DFT results

## CGe in R-3m, rhombohedral, uniaxial ε_[0001] = +2.4%, ε⊥ = 0
GLLB-SC results
mean electron mass: 0.30 m_e

## Mg3PbSe4 in P-43m
rev-vdW-DF2 results
mean electron mass: 0.44 m_e

## N2OSi2 in Cmc2_1, orthorhombic, at 12 GPa
DFT (PBEsol) results
lattice constant a: 8.647 Å
lattice constant b: 5.237 Å
lattice constant c: 4.718 Å
density: 3.115 g/cm³
mean distance to the nearest neighbour: 1.656 Å
shortest distance from O to its first shell of neighbours: 1.624 Å
lab value: N2OSi2 (Cmc21): a = 8.872, b = 5.492, c = 4.849 Å (diffraction, on the paper's own axes); N2OSi2 (sinoite, Cmc21) at ambient pressure: density 2.84 g/cm³

## VZn3 in Pm-3m, at 8 GPa
DFT (PBEsol) results
bulk modulus: 172 GPa

## B1 CaS, (111) in-plane biaxial strain of +1.6%, no out-of-plane cell relaxation
PET-OMat-S (machine-learned potential) results
energy relative to the unstrained cell: 4.683 meV/atom
mean in-plane stress, positive in tension: 1.942 GPa

## Si4VW in Cmmm, orthorhombic
DFT-LDA results
remark: doubtful: it includes the strain energy of another functional's geometry
energy of formation: -0.48 eV/atom

## ordered Mo0.75W0.25 in Fm-3m, cubic
WC results
remark: doubtful: it includes the strain energy of another functional's geometry
energy of mixing from Mo and W in the Im-3m structure: -5.341 meV/atom

## ordered Ba0.25Sr0.75F2 in Pm-3m, cubic
DFT (PBEsol) results
static permittivity: 7.5

## Mg2O4Ti in Fd-3m, cubic, cell parameters taken from Mg2SiO4
DFT (PBEsol) results
calculated smallest direct gap: 4.811 eV

## AgAl2Ti in P3m1, trigonal
r2SCAN meta-GGA results
density of states within about 0.2 eV of the Fermi level: 0.888 states/eV per atom
mean Fermi velocity: 2.422 10⁵ m/s
Drude plasma energy (mean over directions): 3.652 eV
Drude plasma energy (in the basal plane): 3.781 eV
Drude plasma energy (along c): 3.380 eV
resistivity times mean free path, ρλ (mean over directions): 11.61 10⁻¹⁶ Ω m²

## As2K4Zn in R-3m, rhombohedral
DFT (PBEsol) results
volume: 35.3 Å³/atom
lab value: volume 36.67 Å³/atom (293 K, diffraction)

## TaTiMo2 in Fm-3m
PET-MAD-S 1.6 (machine-learned potential) results
longitudinal speed of sound in a polycrystal: 4.717 km/s
transverse speed of sound in a polycrystal: 2.111 km/s
elastic Debye temperature: 278.8 K

## zinc-blende CdSe in F-43m, cubic
DFT (PBEsol) results
hole mass (harmonic mean over directions): 0.132 m_e
shear modulus (Hill average): 15.39 GPa
Young's modulus (Hill average): 41.97 GPa
elastic constant C11: 62.76 GPa
elastic constant C12: 45.27 GPa
lab value: CdSe (F-43m): Young's modulus 53 GPa (film, on GaSb (211)B substrate, nanoindentation); CdSe (P63mc): hole mass 0.6 m_e (density-of-states), shear modulus 15.3 GPa

## BeZnS2 in P-4m2
DFT (PBEsol) results
volume: 16.6 Å³/atom

## fluorite-type H2Nb in Fm-3m, cubic, uniaxial ε_[001] = +2.4%, ε⊥ = 0
DFT (PBEsol) results
density of states within about 0.2 eV of the Fermi level: 0.335 states/eV per atom
mean Fermi velocity: 5.378 10⁵ m/s
Drude plasma energy (mean over directions): 5.909 eV
Drude plasma energy (in the basal plane): 5.793 eV
Drude plasma energy (along c): 6.135 eV
resistivity times mean free path, ρλ (mean over directions): 8.215 10⁻¹⁶ Ω m²

## fluorite-type PtSn2 in Fm-3m, cubic, +1.5% [111] uniaxial strain
r2SCAN meta-GGA results
density of states within about 0.2 eV of the Fermi level: 0.318 states/eV per atom
mean Fermi velocity: 9.258 10⁵ m/s
Drude plasma energy (mean over directions): 5.886 eV
Drude plasma energy (in the basal plane): 5.848 eV
Drude plasma energy (along c): 5.961 eV
resistivity times mean free path, ρλ (mean over directions): 14.56 10⁻¹⁶ Ω m²

## YZrB4 in Pmmm
DFT (PBEsol) results
volume: 10.9 Å³/atom

## ε-H2Zr, at 5 GPa
PET-OMAD-S (machine-learned potential) results
bulk modulus: 158 GPa
lab value: H2Zr (body-centred tetragonal, I4/mmm) at ambient pressure: bulk modulus 119 GPa (powder, synchrotron X-ray diffraction in diamond anvil cell)

## MoRuSi in F-43m, cubic
PET-OMAD-S (machine-learned potential) results
longitudinal speed of sound in a polycrystal: 6.430 km/s
transverse speed of sound in a polycrystal: 3.096 km/s
elastic Debye temperature: 412.5 K

## parascandolaite (F3KMg)
HSE06@PBE results
calculated band gap: 9.53 eV

## rock-salt PbS
LDA (VWN) results
calculated smallest direct gap: 0.171 eV
lab value: smallest direct gap 0.41 eV (rocksalt, 300 K)

## CdCu in P4/mmm, tetragonal
DFT (PBEsol) results
remark: without LO-TO splitting
top optical phonon: 175 cm-1

## AlBN2 in Cm, monoclinic, -0.5% equibiaxial strain in (001)
rev-vdW-DF2 results
lattice constant a: 5.645 Å
lattice constant b: 2.709 Å
lattice constant c: 4.857 Å
density: 3.029 g/cm³
mean distance to the nearest neighbour: 1.589 Å
shortest distance from Al to its first shell of neighbours: 1.846 Å

## YAlN2 in P3m1, -1% biaxial strain in the (0001) plane
DFT-LDA results
hole mass (harmonic mean over directions): 1.326 m_e
energy relative to the unstrained cell: 1.596 meV/atom
mean in-plane stress, positive in tension: -1.777 GPa